First-principles data

Compound, Space group, System, Functional, Remark, Result, measured
NbGa3, I4/mmm, +0.75% biaxial strain in the (001) plane, PBEsol, -, lattice constant a 3.802 Å; lattice constant c 8.650 Å; density 8.025 g/cm³; mean distance to the nearest neighbour 2.688 Å; shortest distance from Nb to its first shell of neighbours 2.688 Å; longest distance from Nb to its first shell of neighbours 2.879 Å, "unstrained NbGa3 (TiAl3 type (DO22), I4/mmm): a = 3.79 Å"
ZnSiN₂, "P3m1, no. 156", external pressure of 3 GPa, LDA, -, mean electron effective mass 0.27 electron masses, -
B2 RuAl, "Pm-3m, no. 221", uniaxial strain ∥ [110]: +1.6%, PBEsol, -, volume 13.3 Å³ per atom, unstrained RuAl (Pm-3m): volume = 13.39 Å³/atom (diffraction)
rock-salt SrSe, Fm-3m, -, PBEsol, -, volume 29.7 Å³ per atom, volume = 30.23 Å³/atom (diffraction)
magnesium zinc oxide (MgZn₂O₃), "I4/mmm, no. 139", "-2.25% uniaxial deformation along [001], cell otherwise fixed", MS2, doubtful, hole mass (harmonic mean over directions) 1.075 m_e, -
B2 YIr, "Pm-3m, no. 221", -, PBEsol, -, density of states within about 0.2 eV of the Fermi level 0.507 states/eV per atom; mean Fermi velocity 4.645 10⁵ m/s, -
gamma-TiCu, "P4/nmm, no. 129", external pressure of 4.5 GPa, LDA, -, theoretical band gap 0.00 eV, -
strontium calcium sulfide (SrCa₃S₄), "Pm-3m, no. 221", -, PET-OMAD-S (machine-learned potential), -, bulk modulus 57 GPa, -
LaAgSb2, P4/nmm, -, PBE, -, volume 26.8 Å³ per atom, -
HfMoC, P3m1, -, PBEsol, -, bulk modulus 222 GPa, -
hexagonal HfB₂, -, -, PET-OMAD-S (machine-learned potential), -, elastic constant C44 221.1 GPa; Poisson's ratio (Hill average) 0.148; longitudinal speed of sound in a polycrystal 6.656 km/s; transverse speed of sound in a polycrystal 4.279 km/s; elastic Debye temperature 654.6 K, "Poisson's ratio = 0.12 (298 K), Debye temperature = 499 K (calorimetric, low temperature, acoustic modes only convention, low-temperature heat capacity)"
zinc blende InP, "F-43m, no. 216", uniaxial strain ∥ [001]: +3%, rev-vdW-DF2, -, volume 26.6 Å³ per atom, unstrained InP (F-43m): volume = 25.03 Å³/atom (diffraction)
w-AlN, -, uniaxial strain ∥ [1-100]: +1.2%, PBEsol0, -, theoretical band gap 6.12 eV, "unstrained AlN (wurtzite, P63mc): band gap = 6.1 eV (0 K)"
TaNb2, I4/mmm, on the lattice of TaMo2, PBEsol, -, elastic constant C13 207.7 GPa; elastic constant C33 377.9 GPa; elastic constant C44 46.43 GPa; Drude plasma energy (mean over directions) 9.186 eV; Drude plasma energy (in the basal plane) 9.472 eV; Drude plasma energy (along c) 8.585 eV, -
cesium potassium hydride (CsK₃H₄), "Pm-3m, no. 221", -, PBEsol, -, hole mass (harmonic mean over directions) 0.777 m_e; shear modulus (Hill average) 9.46 GPa; Young's modulus (Hill average) 22.89 GPa; highest zone-centre vibration of the computed cell 708.2 cm⁻¹; energy of mixing from KH and CsH in the Fm-3m structure 33.42 meV/atom; Poisson's ratio (Hill average) 0.210, -
Al₃BAs₄, "P-43m, no. 215", -, PBEsol, -, longitudinal speed of sound in a polycrystal 6.090 km/s; transverse speed of sound in a polycrystal 3.491 km/s; elastic Debye temperature 422.5 K, -